Computed values

Calculations on Sc<sub>3</sub>HfCd<sub>4</sub> in P4/mmm, No. 123 with HSE06 yield a volume of 21.8 Å³/atom.
With PBEsol, we obtain for rock-salt NpP a volume of 21.0 Å³/atom.
With LDA, we obtain for defect chalcopyrite HgGa<sub>2</sub>Se<sub>4</sub> in I-4, No. 82 (ε_[001] = +3%, uniaxial) a mean electron effective mass of 0.10 m_e.
Calculations on CuPN2 in I-42d (+0.8% biaxial strain in the (100) plane) with vdW-DF-cx yield an energy relative to the unstrained cell of 1.161 meV/atom and a mean in-plane stress, positive in tension of 2.381 GPa.
With LDA, we obtain for Au<sub>5</sub>NiSb in P4/mmm, No. 123 a volume of 17.8 Å³/atom.
Calculations on U<sub>3</sub>O<sub>8</sub> in Cmmm, No. 65 (relaxed from C222) with HSE06 (remark: doubtful: it includes the strain energy of another functional's geometry) yield an energy relative to the Cmmm structure of 0.02 meV/atom.
With PET-MAD-S 1.6 (machine-learned potential), we obtain for Li<sub>5</sub>HF<sub>4</sub> in R-3m, No. 166 a volume of 8.0 Å³/atom.
Experimentally, MoRh2 (ε, hexagonal, P63/mmc) has a band gap of 0 eV (a metal, no gap). With TM, we obtain for MoRh<sub>2</sub> in I4/mmm, No. 139 a calculated band gap of 0.00 eV.
Calculations on Sc<sub>3</sub>HfN<sub>4</sub> in Cmmm, No. 65 with PBEsol yield a density of states within about 0.2 eV of the Fermi level of 0.140 states/eV per atom.
When C9H5N (P-1) is measured, the volume is 11.57 Å³/atom (173 K, diffraction). Calculations on C<sub>9</sub>H<sub>5</sub>N in P-1, No. 2 with r2SCAN+D3(BJ) yield a volume of 10.8 Å³/atom.
With r2SCAN, we obtain for kesterite Cu2ZnGeS4 in #82 (-3% uniaxial strain along [110], other dimensions held) a median energy of the optical transitions of 5.252 eV, an energy relative to the unstrained cell of 8.105 meV/atom and a uniaxial stress, positive in tension of -4.563 GPa.
With HSE06, we obtain for TiSiC<sub>2</sub> in Pmc2<sub>1</sub>, No. 26 (remark: doubtful: it includes the strain energy of another functional's geometry) a formation energy of -0.22 eV/atom.